With optB86b-vdW, we obtain for In2Te [Cmcm] (remark: doubtful: it includes the strain energy of another functional's geometry) a ΔE_f of -0.18 eV/atom. Experiment gives In2Te (phase not stated) a formation enthalpy of -19.1 kcal/mol (298 K).
With PBEsol+D3(BJ), we obtain for LaAgCuZn3 [Amm2] an electronic density of states near the Fermi level (within about 0.4 eV) of 0.493 states/eV per atom.
Calculations on Cd8SeTe7 [P-4m2] with PET-OMat-S (machine-learned potential) yield a ΔE_f of -0.48 eV/atom.
With DFT-PBEsol, we obtain for CoGaSn [F-43m] a lowest q = 0 optical phonon frequency ν_opt (minus sign if imaginary) of 159.8 cm⁻¹, a λ of 0.461 and an electronic mean free path at room temperature of 6.494 nm.
With DFT-HSE06, we obtain for Ni4InAl3 [P4/mmm] an electronic density of states near the Fermi level (within about 0.2 eV) of 0.283 states/eV per atom.
With DFT-PBEsol, we obtain for Ba2OsBiO6 [R-3] (under uniaxial strain of -1.5% in the [1-100] direction) (remark: not the ground state; doubtful: the cells may differ in a second way, such as a distortion that only some of them made, so their differences needn't come from the stated change) a strain-induced change in total energy of 0.132 meV per atom and a longitudinal stress in uniaxial tension (+) or compression (−) of 0.480 GPa.
With DFT-r2SCAN, we obtain for PdNiSn4 [P4/mmm] (at 4 GPa) an electronic density of states near the Fermi level (within about 0.2 eV) of 0.379 states/eV per atom.
With DFT-PBEsol, we obtain for Sc3HfTa2P6 [C2/m] a volume per atom of 17.0 Å3/atom.
Calculations on NaRhO2 [R3m] with Hartree-Fock yield a volume per atom of 11.2 Å3/atom. When NaRhO2 (R-3m) is measured, the volume is 10.75 Å³/atom (diffraction).
Calculations on SrPtSn2Si [I4mm] (on the lattice of BaPtSn2Si) with DFT-HSE06 (remark: without LO-TO splitting) yield an ω_max(Γ) of 338 cm⁻¹.
With AM05, we obtain for fluorite-type AuIn2 (under uniaxial strain of -1.6% in the [111] direction) a calculated band gap E_g of 0.00 eV. In experiments on unstrained AuIn2 (Fm-3m), the band gap is 0 eV (a metal, no gap).
Calculations on 2H-zinc sulphide with Stillinger-Weber (force field) (remark: without LO-TO splitting) yield an ω_max(Γ) of 473 cm⁻¹. When ZnS (F-43m) is measured, the highest zone-centre phonon is 278 cm⁻¹ (at 16 K, by Raman scattering).